rVV10 predicts that Ge₂STe [#160] (P = 2 GPa) has a volume per atom of 24 Å3/atom.
r2SCAN gives SnZnSc₂O₆ [#146] (-2% axial strain in the [0001] direction) a volume per atom of 11 Å3/atom.
optPBE-vdW predicts that AlIn₃SbAs₃ [#8] has a volume per atom of 30 Å3/atom.
HSE06 predicts that HfLaSrBaO₆ [#8] has a volume per atom of 16 Å3/atom.
PBEsol gives Ag₂MgSr₃ [#123] a volume per atom of 31 Å3/atom.
r2SCAN+SOC predicts that AlIr₂ZrY [#119] has a volume per atom of 20 Å3/atom.
optB88-vdW predicts that zinc-blende GaN [F-43m] (+1% biaxial strain in the (110) plane) has a volume per atom of 12 Å3/atom. Experiment gives unstrained GaN (P63mc) a volume of 11.52 Å³/atom (diffraction).
BLYP predicts that Ga₂Mg₆Sr [#123] has a volume per atom of 25 Å3/atom.
optB88-vdW gives YLi₃As₂ [#164] a volume per atom of 18 Å3/atom.
optB88-vdW predicts that V₃Zr₃N₄ [#155] has a volume per atom of 12 Å3/atom.
LDA predicts that zinc-blende magnesium selenide has a volume per atom of 25 Å3/atom.
r2SCAN+D3(BJ) predicts that A15 SnMo₃ [#223] (-2% equibiaxial strain in (001)) has a volume per atom of 16 Å3/atom.
HSE06+D3 gives C₅N₄ [#161] (P = 1.5 GPa) a volume per atom of 13 Å3/atom.
HSE06 gives ZnMgFr₂I₆ [#164] a volume per atom of 43 Å3/atom.
HSE06 predicts that Zn₈S₃Se₅ [#160] has a volume per atom of 22 Å3/atom.
PBEsol gives Ru₂LaAgGe₂ [#99] a volume per atom of 19 Å3/atom.
r2SCAN gives Zr4RuCu [Cmmm] (+1% biaxial strain in the (100) plane) a volume per atom of 19 Å3/atom.
PBEsol predicts that ScGaN2 [Amm2] has a volume per atom of 10 Å3/atom.
PET-MAD-S 1.6 (machine-learned potential) gives CdPt₂Ca₂ [#71] a volume per atom of 22 Å3/atom.
PBEsol predicts that AuCa₂ [#64] (+1% axial strain in the [100] direction) has a volume per atom of 33 Å3/atom.
r2SCAN predicts that Ca₂SSe [#160] has a volume per atom of 25 Å3/atom.
PBEsol predicts that Au₄Rb₄Se₂TeS [#44] (P = 4 GPa) has a volume per atom of 27 Å3/atom.
GFN1-xTB (tight binding) predicts that zirconium diselenide [#11] (remark: doubtful: it relaxed to a cell whose proportions differ from the given one's by over 8%) has a volume per atom of 23 Å3/atom.
PBEsol gives Ag₃ZnBa [#107] a volume per atom of 23 Å3/atom.